Crystal & Symmetry & System & Method & Remark & Result & experiment \\
\hline
In4Al2AsSb5 & P3m1, trigonal & (0001) biaxial strain, ε = -1% & PET-OMat-S (machine-learned potential) & - & atomic volume 32.7 Å³/atom & - \\
Nb2AuC & R-3m, rhombohedral & (10-10) biaxial strain, ε = +0.5% & MACE-MPA-0 (machine-learned potential) & - & lowest zone-center optical phonon frequency (negative if imaginary) 66.73 1/cm & - \\
AgAl4 & R-3m, rhombohedral & -1% uniaxial strain parallel to [11-20] & HSEsol & - & atomic volume 16.1 Å³/atom & - \\
AlC2 & P6/mmm, hexagonal & in the unit cell of AlB2 & PBEsol & without LO-TO splitting & highest optical phonon frequency at Γ 360 1/cm & - \\
LiCu3TiSe4 & P-43m, cubic & - & HISS & - & lowest zone-center optical phonon frequency (negative if imaginary) 66.83 1/cm & - \\
CaZrHf2O7 & C2 & +2% biaxial strain in the (001) plane & r2SCAN+rVV10 & - & calculated electronic band gap 4.86 eV & - \\
BaZnLa2O5 & Immm & - & PBEsol & - & atomic volume 15.3 Å³/atom & BaZnLa2O5 (I4/mcm): volume = 15.37 Å³/atom (diffraction) \\
Sr2SbCl & R-3m, rhombohedral & in the unit cell of Sr2AsCl & PBEsol & without LO-TO splitting & highest optical phonon frequency at Γ 154 1/cm & - \\
SrIn2 & Imma, orthorhombic & - & HSE06 & - & calculated electronic band gap 0.00 eV & - \\
CaTiO3 (calcium titanium trioxide) & R-3, rhombohedral & - & PBEsol & - & calculated lowest direct band-gap energy E_dir 3.732 eV & CaTiO3 (orthorhombic perovskite, Pnma): smallest direct gap = 3.5 eV (Gamma-Gamma, approximate) \\
LaZnSi & P-6m2 & +3% biaxial strain in the (0001) plane & r2SCAN+rVV10 & - & mean density of states in a window of roughly ±0.2 eV centred on EF 0.626 states/eV per atom; avg. Fermi velocity vF 3.641 10⁵ m/s; E(ε) − E(0) 23.82 meV/atom; average in-plane stress (σxx + σyy)/2 (tensile > 0) 5.328 GPa & - \\
SbSeI (antimony selenide iodide) & P63mc, hexagonal & - & r2SCANh & - & calculated lowest direct band-gap energy E_dir 1.722 eV & - \\
LaLuZrGa2 & I-4m2, tetragonal & under an applied pressure of 4 GPa & r²SCAN & - & lattice parameter a 4.387 Å; lattice parameter c 12.27 Å; density 7.657 g cm⁻³; average distance from each atom to its closest neighbor 2.797 Å; distance from lutetium to the closest atom in its first coordination shell 2.861 Å; distance from Lu to its farthest first-shell neighbor 3.102 Å & - \\
FrPdO2 & Cmcm, orthorhombic & - & PBEsol & without LO-TO splitting & highest optical phonon frequency at Γ 606 1/cm & - \\
GaAlSe3 & Cmc21 & - & LDA & - & enthalpy of formation -0.71 eV/atom & - \\
LuInP2O8 & I-4m2, tetragonal & - & HLE16 & - & relative permittivity εr (electronic contribution, averaged over directions) 2.943; static refractive index n(0) averaged over directions 1.715; extraordinary minus ordinary refractive index 0.097 & - \\
NbSe2 (niobium(IV) selenide) & P63/mmc, hexagonal & in the unit cell of CuSe2 & r²SCAN & - & ρ0 × λ (∥ c) 11.31 10⁻¹⁶ Ω m² & - \\
SnPS3 & R-3, rhombohedral & -3% uniaxial strain parallel to [11-20] & DD-r2SCANH & doubtful: the cells may differ in a second way, such as a distortion that only some of them made, so their differences needn't come from the stated change & calculated lowest direct band-gap energy E_dir 2.505 eV & - \\
BaSnF4 (barium tin tetrafluoride) & Amm2, orthorhombic & - & PBEsol & - & static dielectric constant κ 11.1 & - \\
Mg2EuAs2 & P-3m1, trigonal & (0001) biaxial strain, ε = -1% & PBEsol+SOC & - & magnetization M 1.39 μB per atom & - \\
MnAg8 & I4/mmm & - & PBEsol & not the ground state; without LO-TO splitting & highest optical phonon frequency at Γ 175 1/cm & - \\
Mg2Y6Ga3Si & I4mm & -1.6% biaxial strain in the (001) plane & r²SCAN & - & strain perpendicular to the (001) plane 2.238 % & - \\
Cu2FeI4 & I-42m, tetragonal & - & MACE-MPA-0 (machine-learned potential) & - & enthalpy of formation -0.26 eV/atom & - \\
ordered In0.25Al0.5Ga0.25P0.5Sb0.5 & Pm, monoclinic & - & PBEsol & - & G_VRH 32.20 GPa; Young's modulus E in the Hill approximation 82.40 GPa; ν_VRH 0.280; theoretical Vickers hardness (Hv, empirical model) 4.862 GPa; longitudinal wave velocity of the polycrystalline aggregate 4.884 km/s & - \\